Simulation summary

Crystal; Symmetry; System; Theory; Remark; Result; experiment
Pt6PbSb; P4/mmm, #123; -; vdW-DF2; doubtful: it includes the strain energy of another functional's geometry; heat of formation 0.13 eV per atom; -
LaGa2N3; P-3m1, #164; -; PBEsol; -; calculated bandgap 0.00 eV; -
GaIn5N6; P3m1, #156; +1.2% uniaxial strain along [0001]; GFN1-xTB (tight binding); -; "energy relative to the unstrained structure 0.798 meV/atom; σ (uniaxial, tension positive) 1.306 GPa"; -
YMg; Pm-3m, #221; on the lattice of YZn; PBEsol; -; "elastic constant C44 65.34 GPa; Poisson's ratio from the Hill-averaged bulk and shear moduli 0.303; longitudinal acoustic velocity (polycrystalline average) 5.505 km/s; transverse sound velocity vt of the polycrystalline aggregate 2.928 km/s; ΘD (elastic) 348.9 K"; -
BaSrZr2O6; Amm2; +1.5% shear strain between [010] and [001]; SevenNet-l3i5+D3(BJ) (machine-learned potential); -; "energy relative to the unstrained structure 0.409 meV/atom; shearing stress 1.076 GPa"; -
WCrS2Se2; P3m1, #156; -3% biaxial strain in the (0001) plane, other dimensions held; PBE+D3(BJ); without LO-TO splitting; maximum zone-center phonon frequency (no LO-TO splitting) 482 cm^-1; -
GdRu2Ge2; I4/mmm, #139; -1% biaxial strain in the (001) plane; r²SCAN+rVV10; -; "N(E) within ~0.2 eV of EF 0.547 states/eV per atom; spin polarisation in the vicinity of the Fermi level -4.17 %; highest spin magnetic moment among all atomic sites 6.833 μ_B"; -
silver aluminum ditelluride; R3m, #160; -; PBE; -; cell volume per atom 32.1 Å^3/atom; AgAlTe2 (I-42d): volume 29.31 Å³/atom (diffraction)
AuCu3As2; P-4m2; -; MACE-MPA-0 (machine-learned potential); without LO-TO splitting; maximum zone-center phonon frequency (no LO-TO splitting) 169 cm^-1; -
YSc3Ga3N7; R3m, #160; on the lattice of YSc3In3N7; SCAN; -; calculated bandgap 1.06 eV; -
ZrWMo2S8; Pmm2, #25; -; PBE+D3(BJ); -; "a 3.228 Å; lattice parameter b 11.99 Å; unit cell dimension c 5.636 Å; calculated density 5.508 g/cm³; mean nearest-neighbor separation 2.424 Å; minimum distance from S to its nearest neighbors 2.404 Å"; -
wurtzite indium monoarsenide; P6_3mc, #186; +2% biaxial strain in the (0001) plane, other dimensions held; PBEsol; -; "energy relative to the unstrained structure 8.421 meV/atom; mean biaxial stress (tension positive) 2.453 GPa"; -
AgIn; P-6m2; +0.75% uniaxial strain along [11-20]; RPBE; -; "N(E) within ~0.2 eV of EF 0.314 states/eV per atom; average vF 11.16 10⁵ m/s; energy relative to the unstrained structure 0.187 meV/atom; σ (uniaxial, tension positive) 0.305 GPa"; -
Na2ScBiSb; P4/nmm, #129; +1.6% biaxial strain in the (001) plane; PET-OMat-S (machine-learned potential); -; "energy relative to the unstrained structure 4.956 meV/atom; mean biaxial stress (tension positive) 1.476 GPa"; -
WSSe; P2/m, #10; on the lattice of CrSSe; TPSS; -; N(E) within ~0.2 eV of EF 0.317 states/eV per atom; -
ordered SnS1.5Se0.5; P3m1, #156; -; HSE06@PBE; -; calculated bandgap 1.48 eV; -
wurtzite SiGe; P63mc; -; MACE-MPA-0 (machine-learned potential); -; frequency of the lowest Γ-point optical mode (negative values denote imaginary frequencies) 91.34 cm^-1; -
HfZrS2Se2; P3m1; -; PBE+D3(BJ); -; orientationally averaged effective hole mass (harmonic average) 0.334 m_0; -
HfTi2N2O; I4mm, #107; -4.5% biaxial strain in the (001) plane, other dimensions held; PET-OMat-S (machine-learned potential); -; "energy relative to the unstrained structure 98.53 meV/atom; mean biaxial stress (tension positive) -37.94 GPa"; -
HfW5N6; P-31m; -; r2SCAN; -; cell volume per atom 10.3 Å^3/atom; -
Co3Au3InSn; Pmm2, #25; -; PBEsol; -; cell volume per atom 16.8 Å^3/atom; -
IrNi3Si4; Pm, #6; -; LDA; -; N(E) within ~0.2 eV of EF 0.273 states/eV per atom; -
Zn2SnSiO6; R3, #146; -; MACE-MPA-0 (machine-learned potential); -; cell volume per atom 10.6 Å^3/atom; -
InAlSb2; P3m1; +2.4% biaxial strain in the (0001) plane, other dimensions held; PBE; -; frequency of the lowest Γ-point optical mode (negative values denote imaginary frequencies) 37.29 cm^-1; -
B2 TiAu; Pm-3m, #221; -; PBEsol; -; total magnetic moment per atom 0.39 μB per atom; -
KLiSnN2; P-4m2, #115; +0.5% biaxial strain in the (100) plane; PET-OMat-S (machine-learned potential); -; "energy relative to the unstrained structure 0.305 meV/atom; mean biaxial stress (tension positive) 0.546 GPa"; -
Cd2AsCl; R-3m; -; PBE; -; "calculated density 5.626 g/cm³; mean nearest-neighbor separation 2.845 Å; a 4.154 Å; unit cell dimension c 19.86 Å; avg. NN distance at the Cl site (6 neighbors) 3.078 Å"; -
Cu2Al3; P-3m1, #164; -; EAM (force field); -; cell volume per atom 16.0 Å^3/atom; -
CoPt2Ni; Pmmm, #47; -4.5% biaxial strain in the (001) plane; AM05; -; "N(E) within ~0.2 eV of EF 1.308 states/eV per atom; average vF 2.968 10⁵ m/s; spin polarisation in the vicinity of the Fermi level -31.17 %; highest spin magnetic moment among all atomic sites 1.707 μ_B"; -
ordered Hf0.6Ti0.4N; Immm, #71; -; PBEsol; -; N(E) within ~0.2 eV of EF 0.343 states/eV per atom; -
FeNiB2; Amm2, #38; -; vdW-DF-C09; -; "N(E) within ~0.2 eV of EF 0.466 states/eV per atom; average vF 2.897 10⁵ m/s; spin polarisation in the vicinity of the Fermi level 4.34 %; highest spin magnetic moment among all atomic sites 0.852 μ_B"; -
Na4ZrCO6; C2, #5; +3% biaxial strain in the (010) plane; PBE; -; "energy relative to the unstrained structure 3.250 meV/atom; mean biaxial stress (tension positive) 1.301 GPa"; -